DFT results

| formula | symmetry | functional | remark | result | experimental value |
|---|---|---|---|---|---|
| Hf2BTe | R-3m | GGA-PBEsol | - | elastic constant C13 79.39 GPa; elastic constant C33 242.3 GPa; elastic constant C44 92.72 GPa; Drude plasma energy (mean over directions) 4.217 eV; Drude plasma energy (in the basal plane) 5.008 eV; Drude plasma energy (along c) 1.785 eV | - |
| LaVO$_{4}$ | No. 50 | GGA-PBEsol | without LO-TO splitting | highest zone-center phonon 804 cm⁻¹ | LaVO4 (P21/c): highest zone-centre phonon 882 cm⁻¹ (single crystal, polarized Raman) |